PBEsol gives Cu3Au-type MnPt$_3$ an atomic volume of 15 Å³/atom. In experiments on MnPt3 (Pm-3m), the volume is 14.80 Å³/atom (diffraction).
LDA predicts that a freestanding sheet of BiSc$_3$Se$_2$Te$_3$S (remark: doubtful) has an ionization potential (IP) of 6.1 eV.
r²SCAN+rVV10 predicts that RuNiSi$_4$(1 0 1) (P4/mmm) (12.7 Å film) (remark: doubtful: the cells may differ in a second way, such as a distortion that only some of them made, so their differences needn't come from the stated change) has a γ$_{surf}$ of 1.3 J/m².
r²SCAN gives Sb substituting for Ge (next to 4 Si) in SiGe (P3m1) (1 in 16) a calculated largest gap near E$_F$ of 0.377 eV and a calculated gap between the highest occupied and lowest unoccupied levels of 0.000 eV. Experiment gives Si0.5Ge0.5 (alloy, amorphous) an optical gap of 1.43 eV (film, hydrogenated a-Si,Ge:H, about 50 at.% Ge, magnetron sputtered, Tauc plot).
LDA predicts that ordered Ta$_{0.5}$Nb$_{0.5}$C(11$\bar{2}$0) (R$\bar{3}$m) (6.2 Å film) has an average DOS within approximately ±0.2 eV of the Fermi level of 0.398 states/eV per atom.
SevenNet-0 (machine-learned potential) gives Th$_4$O$_4$SeS$_3$ (I4mm) an arithmetic mean of the Voigt and Reuss shear moduli of 50.75 GPa, a modulus of elasticity (Hill average) of 133.5 GPa, a max. Γ phonon freq. (computed cell) of 499.5 cm^-1, an excess enthalpy over a mechanical mixture of P4/nmm ThOSe and P4/nmm ThOS of 3.098 meV atom⁻¹, a ν$_{VRH}$ of 0.315 and a longitudinal wave velocity of the polycrystalline aggregate of 4.623 km s⁻¹.
PBEsol predicts that FeAs$_4$(0 0 1) (C2/c) (8.9 Å film) (remark: doubtful) has a γ$_{surf}$ of 0.8 J/m².
PBE predicts that ordered Sn$_{0.2}$Ge$_{0.8}$Se$_{0.4}$Te$_{0.6}$(0 1 0) (Cm) (8.2 Å film) has an ionization potential (IP) of 4.6 eV.
WC predicts that Si$_3$C(11$\bar{2}$0) (R3m) (8.2 Å film) has a γ$_{surf}$ of 1.1 J/m².
PBE gives FeNi$_6$(1 0 0) (C2/m) (8.2 Å film) a mean nearest-neighbor separation of 2.438 Å, a height difference between the highest and lowest nuclei in the film of 7.457 Å and a shortest interatomic distance of 2.391 Å.
vdW-DF-cx predicts that HfCl$_4$ (hafnium tetrachloride) (P2/c) (remark: doubtful: it includes the strain energy of another functional's geometry) has a formation energy per atom of -2.0 eV/atom. In the lab, it shows a formation enthalpy of -239 kcal/mol, or -2.073 eV/atom.
PBE predicts that TlTiAsSe$_5$ (P$\bar{1}$) has an atomic volume of 31 Å³/atom.